Calculated properties

At the PET-OMat-S (machine-learned potential) level, O5RuW [Pmma] shows a lowest optical phonon at the zone centre (negative if imaginary) of 89.80 cm⁻¹. At the DFT (LDA) level, AlGaIn2Sb4 [R3m] shows an elastic constant C44 of 23.77 GPa, a Poisson's ratio (Hill average) of 0.280, a Vickers hardness (empirical estimate) of 3.921 GPa, a longitudinal speed of sound in a polycrystal of 3.940 km/s, a transverse speed of sound in a polycrystal of 2.179 km/s and an elastic Debye temperature of 230.4 K. At the PET-MAD-S 1.6+D3(BJ) (machine-learned potential) level, Zn2PBr [R3m] shows a volume of 23 Å³/atom. At the PET-MAD-S 1.6 (machine-learned potential) level, ordered GaSb0.25As0.75 [P-43m] shows a bulk modulus of 59 GPa. According to MACE-MPA-0 (machine-learned potential), BrClCsIPb [Pmmm] (shear strain of +3% between the [010] and [100] directions) has an energy relative to the unstrained cell of 0.789 meV/atom and a shear stress of 0.189 GPa. According to TPSS, GePdPt3Si3 [Pm] (-1.5% (100) biaxial strain, out-of-plane dimension fixed) has a density of states within about 0.2 eV of the Fermi level of 0.242 states/eV per atom. According to DFT-PBE, Fe3Ni9Ta4 [P-6m2] has a net moment of 0.1 μB/atom. According to GFN1-xTB (tight binding), wurtzite ClCu [P63mc] (under uniaxial strain of +1% in the [1-100] direction) has a volume of 21 Å³/atom. As measured, unstrained ClCu (P63mc) has a volume of 21.25 Å³/atom (diffraction). According to optB88-vdW, KInPI [R3m] (remark: doubtful) has a hole mass (harmonic mean over directions) of 0.302 m_e. At the DFT-PBE level, AgPtSn2 [P-3m1] shows a volume of 22 Å³/atom. At the DFT (r2SCAN) level, a sheet of MoSe2 (on the lattice of MoS2) shows a calculated band gap of 1.5 eV. According to PBEsol+D3, BaIn2O5Sr [Cc] (under uniaxial strain of +1% in the [100] direction) has a mean electron mass of 0.25 m_e.